Within PET-OMAD-S (machine-learned potential), gamma-Ge3N4 (Fd-3m, cubic) (uniaxial ε_[001] = +2%, ε⊥ = 0) (remark: without LO-TO splitting) is found to have a highest-frequency Γ mode without LO–TO splitting of 794 cm⁻¹. As measured, unstrained Ge3N4 (Fd-3m) has a highest zone-centre phonon of 854 cm⁻¹ (polycrystal, Raman).